Calculated properties

| formula | space group | system | theory | remark | result | expt. |
|---|---|---|---|---|---|---|
| ErAlO3 | P63/mmc | - | hybrid DFT (HSE06) | 4f levels left out | theoretical smallest direct gap 5.93 eV | - |
| Ag2 I1 In1 S2 | Cmc2₁, no. 36 | - | r²SCAN+rVV10 | - | density ρ 5.35 g/cm³; formation energy with respect to competing phases 24 meV/atom; cohesive energy per atom 3.20 eV atom⁻¹ | - |
| KAlH2F2 | P4/mmm | gap: HSE06, wavelength: 589, thickness: 500 | r²SCAN+rVV10 with independent particles and HSE06's gap, where absorption reaches 1 per μm | by direct transitions alone, 0.35 eV above the indirect gap | absorption onset (α = 1 μm⁻¹) 5.91 eV | - |
| Be3 Pd2 Ru2 | I4/mmm, no. 139 | - | DFT (r2SCAN) | - | heat of formation -0.4 eV atom⁻¹ | - |
| Ge2 S3 | Cmcm, no. 63 | - | r²SCAN+rVV10 | - | atomic volume 25 Å³/atom | - |
| Al1 Bi1 O4 Sr1 | Cm, no. 8 | - | DFT (r2SCAN) | without LO-TO splitting | highest optical phonon frequency at Γ 665 cm^-1 | - |
| Cd1 Lu1 Pd1 | P6̄2m, no. 189 | wavelength: 633, thickness: 10 | PBE, from the optical spectrum | - | free-carrier plasma energy 3.63 eV | - |
| magnesium silicide | Fm3̄m, no. 225 | - | DFT (r2SCAN) | - | theoretical smallest direct gap 2.48 eV | smallest direct gap 2.17 eV (roughly, at 77 K, by reflectivity) |
| A15 Nb₃Sb | - | nonmagnetic calculation | DFT (r2SCAN) | - | theoretical Eg 0.0 eV | Nb3Sb (Pm-3n): band gap 0 eV (a metal, no gap) |
| cubic perovskite AgMgF₃ | - | - | hybrid DFT (HSE06) | - | optical dielectric constant 2.44; min ω_opt(Γ) 62 cm^-1; maximum zone-center phonon frequency with LO-TO splitting 572 cm^-1 | - |
| KCu3Se2 | C2/m | - | r²SCAN+rVV10 | - | density ρ 5.45 g/cm³; cohesive energy per atom 3.61 eV atom⁻¹ | - |
| CsMgBi | P4/nmm | - | r²SCAN+rVV10 | - | atomic volume 38 Å³/atom | - |
| zinc chloride | I4̄2d, no. 122 | - | rev-vdW-DF2 | - | density ρ 3.07 g/cm³; formation energy with respect to competing phases -665 meV/atom | density 2.91 g/cm³ (α) |
| Ge1 Na1 P1 | P6₃mc, no. 186 | - | r²SCAN+rVV10 | - | static dielectric constant 13 | - |
| NaGeClF2 | P21/m | - | r²SCAN+rVV10 | - | net spin moment 0.0 μB per atom | - |
| H4 S5 Sr3 | P3̄m1, no. 164 | - | hybrid DFT (HSE06) | - | theoretical smallest direct gap 4.54 eV | - |
| SmCrO3 | Pnma | - | DFT (r2SCAN) | - | hole effective mass in the heaviest direction 4.78 mₑ; energy separation to the next band at the valence band maximum 0.00 eV; minimum energy separation to the next conduction band for states near the CBM 0.00 eV; smallest separation ΔE_min to the next band for near-edge hole states 0.00 eV; energy of the lowest opposite-spin conduction state above the conduction band minimum 0.00 eV; splitting between the spin-up and spin-down valence band maxima 0.00 eV | - |
| Al1 Lu1 Mg1 | P6̄2m, no. 189 | - | r²SCAN, for the best-conducting or the mean polarisation | - | lowest plasmon energy (best-conducting or mean polarization) 13.31 eV | - |
| zinc phosphorus trisulfide | C2/m, no. 12 | - | r²SCAN+rVV10 | - | CBM effective mass 0.35 mₑ | - |
| I4 Pt1 Rb2 | P4/mmm, no. 123 | - | r²SCAN+rVV10 | - | density ρ 4.72 g/cm³; formation energy with respect to competing phases 46 meV/atom; cohesive energy per atom 2.97 eV atom⁻¹ | - |
| RbCaBr3 | Pnma | - | DFT (r2SCAN) | - | density ρ 3.45 g/cm³; formation energy with respect to competing phases -18 meV/atom; cohesive energy per atom 3.58 eV atom⁻¹ | - |
| Be2 K2 O3 | I2₁3, no. 199 | - | r²SCAN+rVV10 | - | theoretical Eg 3.2 eV | - |
| Au1 Ca1 | Cmcm, no. 63 | - | r²SCAN+rVV10, from the optical spectrum | - | free-carrier plasma energy 4.91 eV | - |
| Br1 Hf1 I1 Se1 | Pnma, no. 62 | - | r²SCAN+rVV10 | - | DOS effective mass of electrons mde 4.051 mₑ; minimum directional electron effective mass 0.29 mₑ; electron effective mass in the heaviest direction 43.134 mₑ; splitting between the lowest and next conduction bands at the conduction band minimum 0.05 eV; hole density-of-states effective mass 1.513 mₑ; smallest principal effective mass of holes 0.61 mₑ | - |